PBE run on TiVSi2 (space group Cmmm) (remark: doubtful) finished: Fermi-surface average of vF = 3.329 10⁵ m/s
PBE run on ordered Cd0.5Hg0.5S (space group P3m1), -1% uniaxial strain along [0001] (remark: without LO-TO splitting) finished: highest-frequency Γ mode without LO–TO splitting = 285 cm-1
LDA+SOC run on MoS6W2, freestanding sheet finished: electron affinity = 4.25 eV
PBE run on AlGaO3 (space group R3) finished: calculated energy gap = 3.68 eV [experimental value: AlGaO3 (alloy, R-3c): band gap = 6.45 eV (film, XPS energy-loss onset)]
PBE run on N2O3Rb2SSe2 (space group Pm), +0.8% biaxial strain in the (001) plane (remark: doubtful) finished: me* = 1.28 mₑ
GW (G0W0 from PBE) run on loellingite iron diarsenide finished: calculated min. direct gap = 0.681 eV
rev-vdW-DF2 run on Eu2Se3Zn (space group I4/mmm) finished: largest local magnetic moment (spin contribution) = 6.492 μB
r2SCAN run on C5Ge2Si4Sn3 (space group Cm) finished: electronic density of states near the Fermi level (within about 0.4 eV) = 0.164 states/eV per atom
PBEsol run on Co2NiSi6 (space group P-3m1), +2.4% uniaxial strain along [0001] finished: electronic density of states near the Fermi level (within about 0.2 eV) = 0.242 states/eV per atom
PBEsol run on ordered Sn0.5Si0.5O2 (space group C2/m), -2% biaxial strain in the (100) plane finished: calculated min. direct gap = 2.675 eV
MACE-MPA-0+D3(BJ) (machine-learned potential) run on Hg6S2SeTe3 (space group Cm), -1% biaxial strain in the (001) plane finished: E(ε) − E(0) = 0.808 meV/atom, mean in-plane stress σ∥ (positive = tensile) = -0.416 GPa
PBEsol run on Mn3Zn (space group I4/mmm) finished: magnetic moment per atom = 0.53 μB per atom
PBEsol run on rock salt zirconium carbide finished: single-crystal elastic constant C44 = 155.4 GPa, Hill-averaged Poisson ratio = 0.209, longitudinal wave velocity of the polycrystalline aggregate = 8.309 km s⁻¹, transverse sound velocity vt of the polycrystalline aggregate = 5.040 km s⁻¹, Debye temperature from elastic constants = 709.9 K [experimental value: C44 = 159.3 GPa (single crystal, 298 K, carbon-deficient, ZrC0.89 to ZrC0.94), Poisson's ratio = 0.196, longitudinal speed of sound = 8.24 km/s (298 K), Debye temperature = 690 K (NaCl type, from elastic constants)]
PET-OMat-S+D3(BJ) (machine-learned potential) run on BN, sheet, +1.6% biaxial strain in its plane (remark: without LO-TO splitting) finished: highest-frequency Γ mode without LO–TO splitting = 1264 cm-1
PBE run on AuCl2Li (space group R-3m) finished: formation energy from the elements = -0.77 eV atom⁻¹
r2SCAN run on CGeNb2 (space group R-3m) finished: electronic density of states near the Fermi level (within about 0.2 eV) = 0.561 states/eV per atom, Fermi-surface average of vF = 5.064 10⁵ m/s